revTPSS run on orthorhombic YSc2InN4 (Cmmm), +1% biaxial strain in the (001) plane finished: ΔE vs. the undeformed cell = 2.750 meV/atom, average in-plane stress (σxx + σyy)/2 (tensile > 0) = 3.828 GPa
r2SCAN meta-GGA run on tetragonal SnSSe (I4_1md), +0.5% uniaxial strain along [110] finished: unit-cell edge length a = 7.569 Å, c-axis lattice parameter = 10.68 Å, crystal density = 4.991 g/cm^3, nearest-neighbor distance averaged over all atoms = 2.626 Å, minimum first-shell coordination distance d_min of S = 2.593 Å, longest S bond length in the first coordination shell = 2.611 Å
HSE06 hybrid DFT run on tetragonal ScHf4Cu (P4/mmm) (remark: doubtful: it includes the strain energy of another functional's geometry) finished: formation energy = -0.02 eV atom⁻¹
r2SCAN+rVV10 run on rhombohedral Al3B2As5 (R3m), on the lattice of Al3B2P5 finished: calculated VBM–CBM gap = 0.76 eV
r2SCAN meta-GGA run on omeiite (OsAs2) finished: unit-cell edge length a = 5.423 Å, b lattice parameter = 6.211 Å, c-axis lattice parameter = 3.042 Å, crystal density = 11.02 g/cm^3, nearest-neighbor distance averaged over all atoms = 2.456 Å; vs lab value: a = 5.406, b = 6.175, c = 2.994 Å (298 K, diffraction, on the paper's own axes), density 11.191 g/cm³ (loellingite)
HSE06 hybrid DFT run on tetragonal BaRhCoAs2 (I-4m2) finished: wavenumber of the lowest-lying optical phonon at the Brillouin zone centre (negative if imaginary) = 90.84 cm-1
r2SCAN meta-GGA run on orthorhombic Cs2AuAs (Cmcm) finished: harmonic average of the effective mass of holes over crystal directions = 0.992 m_e
r2SCAN meta-GGA run on Sn3Be3Se4Te2 (P3m1) finished: formation energy = -0.38 eV atom⁻¹
DFT (PBEsol) run on rhombohedral Sn2Cd3S2Te3 (R-3m) finished: formation energy = -0.35 eV atom⁻¹
vdW-DF3-opt2 run on tetragonal BaCaW2O8 (I-4) finished: volume = 14.9 Å³/atom
DFT (PBEsol) run on zinc-blende ZnSe (F-43m), +0.75% uniaxial strain along [110] (remark: without LO-TO splitting) finished: highest-frequency Γ mode without LO–TO splitting = 209 cm-1; vs lab value: unstrained ZnSe (zinc blende, F-43m): highest zone-centre phonon 205 cm⁻¹ (powder, 300 K, Raman scattering)
TPSS run on Al5PN2Sb2 (Imm2) (remark: doubtful: it includes the strain energy of another functional's geometry) finished: formation energy = -0.34 eV atom⁻¹
r2SCAN meta-GGA run on monoclinic Hg2GaAl (C2/m) finished: average distance from the Hg site to its 12 nearest neighbors = 3.128 Å
LAK run on tetragonal YB2C2 (I4/mcm) finished: volume = 10.4 Å³/atom
DFT (PBEsol) run on tetragonal SiSe2 (I-42d), on the lattice of GeSe2 finished: nearest-neighbor distance averaged over all atoms = 2.306 Å, average distance from the Si site to its 4 nearest neighbors = 2.306 Å
r2SCAN meta-GGA run on Nb2TaMo (C2/m) finished: λe-ph = 0.816, 300 K electron mean free path = 4.790 nm
PBE0 run on rhombohedral Sc3In2Al2N7 (R-3m), -2% biaxial strain in the (0001) plane finished: calculated VBM–CBM gap = 2.27 eV
HSE06 hybrid DFT run on monoclinic InGa3P4 (Pm), at 1.5 GPa finished: unit-cell edge length a = 6.437 Å, b lattice parameter = 3.900 Å, c-axis lattice parameter = 6.781 Å, crystal density = 4.369 g/cm^3, nearest-neighbor distance averaged over all atoms = 2.371 Å, minimum first-shell coordination distance d_min of In = 2.481 Å
DD-RSH-CAM run on hexagonal CaCdOSe (P6_3mc) finished: calculated VBM–CBM gap = 2.75 eV
r2SCAN+rVV10 run on trigonal MgYIr2Ga2 (P-3m1) finished: volume = 17.4 Å³/atom
vdW-DF3-opt1 run on monoclinic Y3Zr2TiN6 (C2/m) finished: density of states within about 0.4 eV of the Fermi energy = 0.291 states/eV per atom, enthalpy of mixing ΔH_mix from the R-3m end members YTiN2 and YZrN2 = 13.96 meV/atom
AM05 run on rhombohedral AgPbSeI (R3m) (remark: doubtful: it includes the strain energy of another functional's geometry) finished: formation energy = -0.35 eV atom⁻¹
DFT-LDA run on CaLaPdZn (F-43m) finished: formation energy = -0.48 eV atom⁻¹
HSE06 hybrid DFT run on MgCd2S3 (P3m1) finished: wavenumber of the lowest-lying optical phonon at the Brillouin zone centre (negative if imaginary) = 29.56 cm-1